First-principles data

VTi$_{2}$C$_{3}$ (Immm, #71) by HSE => formation energy per atom -0.88 eV per atom
ZrCdAg$_{2}$S$_{4}$ (I$\bar{4}$2m, #121) by GGA-PBEsol => total (electronic + ionic) dielectric constant 10.8
Ga$_{2}$IrSc (Cmcm, #63), uniaxial [010] strain of -3% by GGA-PBEsol => N(E) within ~0.2 eV of E$_{F}$ 0.563 states/eV per atom, energy difference ΔE with respect to the unstrained lattice 6.562 meV/atom, uniaxial stress σ (positive in tension) -4.086 GPa
SnCu$_{2}$Pd$_{2}$ (I4mm, #107), same cell size and shape as Au$_{2}$Cu$_{2}$Sn by GGA-PBEsol => N(E) within ~0.2 eV of E$_{F}$ 0.410 states/eV per atom
ErCsS$_{2}$ (R$\bar{3}$m, #166), +1.2% isotropic strain within the (0001) plane by GGA-PBEsol => unit-cell parameter a 4.087 Å, cell length c 23.37 Å, mass density 5.367 g/cm^3, average nearest-neighbour interatomic distance 2.915 Å, d$_{min}$(Cs–first shell) 3.440 Å, distance from Cs to its farthest first-shell neighbor 3.440 Å [measured: unstrained ErCsS2 (R-3m): a = 4.039, c = 24.017 Å]
ordered NaBa$_{0.5}$Sr$_{0.5}$As (P$\bar{4}$m2, #115) by PET-OMAD-S (machine-learned potential) => bulk modulus 28 GPa
YInO$_{2}$ (R$\bar{3}$m, #166) by HSE => lowest optical-branch frequency at the BZ center (negative for an imaginary mode) 69.63 cm⁻¹
GaAu$_{2}$CaGe (I4mm, #107) by GGA-PBEsol => ρ$_{0λ}$ along c 12.18 10⁻¹⁶ Ω m²
Au$_{5}$ScSi (P4/mmm, #123) by SOGGA => atomic volume 17.4 Å³/atom
NiC$_{2}$N$_{2}$SeS (Cm, #8) by BEEF-vdW => formation energy per atom 0.20 eV per atom
δ-tungsten mononitride (P$\bar{6}$m2, #187) by PET-OMat-S (machine-learned potential) => atomic volume 10.4 Å³/atom [measured: volume = 10.23 Å³/atom (diffraction)]
CoCu$_{2}$SiSe$_{4}$ (I$\bar{4}$2m, #121) by HSE => largest local spin magnetic moment μ$_{spin}$ 2.459 Bohr magnetons